Calculated properties

In the lab, CuS2Sb (Pnma) shows a smallest direct gap of 1.6 eV (300 K, optical absorption). At the G0W0 from r2SCAN level, chalcostibite CuS$_{2}$Sb (on the r2SCAN+rVV10 structure) shows a computed least direct gap of 1.62 eV. At the r2SCAN+rVV10 level, AuLaSb$_{2}$ (space group I4/mmm) shows a field gradient Vzz (Au) of -3.80 ×10²¹ V/m² and a field gradient's asymmetry (Au) of 0.00. According to r2SCAN with spin–orbit coupling, CoPd$_{6}$V$_{2}$ (space group Fmmm) has a magnetic anisotropy constant of 0.11 MJ/m³ and a magnetic anisotropy energy of 0.030 meV per magnetic atom. According to r2SCAN with HSE06 band edges, vanadium at the Y position in La$_{3}$O$_{6}$Y (space group R-3) (site 3a at 0 0 0) has an emission width at 300 K (electron capture at charge +2) of 0.63 eV. According to r²SCAN, Ti3AuN2 (space group P63/mmc) has a field gradient Vzz (Au) of -33.1 ×10²¹ V/m², a field gradient's asymmetry (Au) of 0.00, a quadrupole coupling size (Au) of 438 MHz and a highest NQR line (Au) of 219 MHz. According to r²SCAN, Ag$_{2}$F$_{4}$O$_{2}$Tc (space group C2/m) has a site moments (Tc) of 0.57 μB, a site moments (O) of -0.06 μB and a site moments (F) of 0.05 μB. At the r2SCAN with spin–orbit coupling level, Nb2Fe3Pt4 (space group C2/m) shows a magnetic anisotropy constant of 1.00 MJ/m³, a magnetic anisotropy energy of 0.28 meV per magnetic atom, a magnetic anisotropy field of 3.5 T, a magnetic hardness parameter of 1.55 and a bound on the energy product of 103 kJ/m³. According to r²SCAN, amorphous Zr–W–Si alloy (67 at.% Zr, 21 at.% W and 12 at.% Si) (remark: a learned potential made the glass) has a Young's modulus of 79.888 GPa. Experimentally, Li2IrO3 (C2/m) has a band gap of 0.34 eV (optical conductivity onset). At the r2SCAN+D3 level, α-Li2IrO3 (space group C2/m) shows a computed least direct gap of 0.57 eV. At the r2SCAN with spin–orbit coupling level, FeRh$_{4}$Ti$_{5}$ (space group P4/mmm) shows an orbital moments (spins along c, Fe) of 0.027 μB and an orbital moments (spins along a, Fe) of 0.026 μB. At the r2SCAN with spin–orbit coupling level, CoMoNi$_{4}$ (space group C2/m) shows a magnetic anisotropy constant of 0.88 MJ/m³, a magnetic anisotropy energy of 0.37 meV per magnetic atom, a magnetic anisotropy field of 3.9 T, a magnetic hardness parameter of 1.87 and a bound on the energy product of 63 kJ/m³. At the r2SCAN with spin–orbit coupling level, In$_{2}$Te$_{4}$V (space group P-3m1) shows an orbital moments (spins along c, V) of 0.018 μB. At the BEEF-vdW level, bcc Na shows an elastic constant C33 of 8.0 GPa. According to r2SCAN+rVV10 shifted to the HSE06 gap, C18H10Cl2N2O2 (space group P-1) has a direct absorption at 589 nm of 11 per μm. According to r2SCAN with spin–orbit coupling, V3SnN (space group Cmcm) has a magnetic anisotropy constant of 0.0013 MJ/m³ and a magnetic anisotropy energy of 0.0002 meV per magnetic atom. According to r2SCAN+rVV10, NiSb(0001) on CaIr$_{2}$P$_{2}$(0001) (remark: this method failed a lab check: work of separation) has a work of separation of 2.22 J/m². According to r²SCAN, AuCa$_{2}$NPd (space group P4/mmm) has a quadrupole coupling size (Au) of 75.9 MHz and a highest NQR line (Au) of 38.0 MHz. At the r2SCAN with spin–orbit coupling level, ordered LaSe$_{1.75}$S$_{0.25}$ (space group P1) (remark: The undoped crystal's own electrons and holes change the coefficient by 10 μV/K or more up to 10¹⁹ per cm³ at 600 K and up to 10¹⁹ at 900 K, and the second set's often at heavier doping and lower temperature too. Those values hang on the gap, and on giving electrons and holes the same relaxation time. r2SCAN usually makes a gap too narrow) shows a undoped Seebeck coefficient (second, 300 K) of 113 μV/K. At the r²SCAN level, Hf$_{5}$Ga$_{3}$ on AlGaAs$_{2}$(001) shows an interface energy of 0.26 J/m². At the r2SCAN+rVV10 shifted to the HSE06 gap level, C$_{10}$H$_{7}$N$_{3}$O (space group P-1) shows a Abbe number of 9.7. According to r2SCAN+rVV10 shifted to the HSE06 gap, KCl2 (space group C2/m) has a Abbe number of 11. At the r2SCAN with HSE06 band edges level, F at the O position (FO) in N$_{2}$O$_{3}$Zr$_{3}$ (space group Cm) (site 2a at 0.9 0 0.55, in the growth that favours it most) (remark: further charges may be stable) shows a formation energy with Fermi level in mid gap of -0.29 eV. At the r²SCAN level, CoNa3O2 (space group P42/mnm) shows a mean Bader basin volume (Na) of 9.8 Å³, a mean Bader basin volume (Co) of 33.4 Å³ and a mean Bader basin volume (O) of 18.7 Å³. At the r2SCAN+U level, Cu2FeAsO6 (space group P1) shows a rms displacement at 298 K (As, a) of 0.056 Å, a rms displacement at 298 K (As, b) of 0.057 Å, a rms displacement at 298 K (As, c) of 0.056 Å, a rms displacement at 298 K (O, a) of 0.071 Å, a rms displacement at 298 K (O, b) of 0.074 Å and a rms displacement at 298 K (O, c) of 0.074 Å.